Computed values

1. Au<sub>2</sub>AsPO<sub>8</sub> (P-4, no. 81): DFT-HSE06 computed bandgap energy 3.45 eV
2. SnPb<sub>2</sub>STe<sub>2</sub> (P-3m1, no. 164): DFT-PBEsol (remark: doubtful: the gap is so narrow that the bands may be inverted) m<sub>h</sub>* (harmonic average over directions) 0.095 m0
3. RbNaMnH<sub>6</sub> (rubidium sodium manganese hydride) (F-43m, no. 216): DFT-PBEsol largest local spin magnetic moment μ<sub>spin</sub> 3.045 μB, MAE (positive for easy axis) 0.000 meV atom⁻¹, uniaxial magnetocrystalline anisotropy constant K<sub>u</sub> (positive for easy axis) 0.000 MJ/m³, m<sub>L</sub> (most magnetic element) 0.001 μB
4. CoPtCu6 (P-6m2), on the lattice of CoPtNi6: HISS computed bandgap energy 0.00 eV
5. intermetallic Fe<sub>6</sub>GaSn (P-6m2, no. 187): DFT-PBEsol mean atomic volume 12.4 Å3/atom
6. MgSn<sub>2</sub>O<sub>3</sub> (magnesium tin oxide) (C2/m, no. 12): rev-vdW-DF2 average electron effective mass 0.43 m0
7. WMnMg2O6 (P2_1/c, monoclinic), ferromagnetic (001) sheets with alternating magnetization: DFT-r2SCAN largest local spin magnetic moment μ<sub>spin</sub> 4.421 μB, energy relative to the FM-initialized state -6.59 meV per Mn atom
8. ordered In<sub>0.75</sub>Al<sub>0.25</sub>Sb<sub>0.375</sub>As<sub>0.625</sub> (R3m, no. 160): DFT-HSE06 (remark: doubtful: it includes the strain energy of another functional's geometry) E<sub>f</sub> -0.32 eV/atom
9. intermetallic V<sub>3</sub>Co<sub>2</sub> (C2/c, no. 15): DFT-PBEsol E<sub>f</sub> -0.06 eV/atom
10. distrontium copper trioxide (Sr<sub>2</sub>CuO<sub>3</sub>) (Immm, no. 71), +1.5% biaxial strain parallel to (100): DFT-PBEsol average DOS within approximately ±0.2 eV of the Fermi level 0.121 states/eV per atom, E(ε) − E(0) 4.866 meV atom⁻¹, half-trace of the in-plane stress tensor (compression negative) 3.868 GPa
11. La4TiAsTe2 (P2/m): mBEEF (remark: doubtful: it includes the strain energy of another functional's geometry) E<sub>f</sub> -1.08 eV/atom
12. Ag<sub>2</sub>CdGeSe<sub>3</sub>Te (Cm, no. 8): DFT-PBEsol mean atomic volume 26.9 Å3/atom
13. Ba<sub>2</sub>PrRuO<sub>6</sub> (barium praseodymium ruthenium oxide) (I4/mmm, no. 139): mBEEF average DOS within approximately ±0.4 eV of the Fermi level 0.566 states/eV per atom, spin polarisation in the vicinity of the Fermi level -3.66 %, largest local spin magnetic moment μ<sub>spin</sub> 1.605 μB; vs observed: Ba2PrRuO6 (P21/c): ordered moment 2.2 μB (powder, for Pr, 7 K, neutron diffraction)
14. NiPdIn2 (Pmmm), P4/mmm order: HSE12s computed bandgap energy 0.00 eV
15. BeTl2SnTe4 (Fmm2): DFT-r2SCAN D<sub>calc</sub> 6.855 g cm⁻³, average nearest-neighbor distance ⟨d<sub>NN</sub>⟩ 2.783 Å, lattice parameter along the a axis 12.13 Å, b-axis lattice constant 12.20 Å, unit-cell edge length c 20.57 Å, mean distance d<sub>avg</sub> of the 4 nearest atoms from the Sn site 2.779 Å
16. CdAuSb (P63mc): DFT-PBEsol min. optical phonon freq. at Γ (imag. as negative) 38.34 1/cm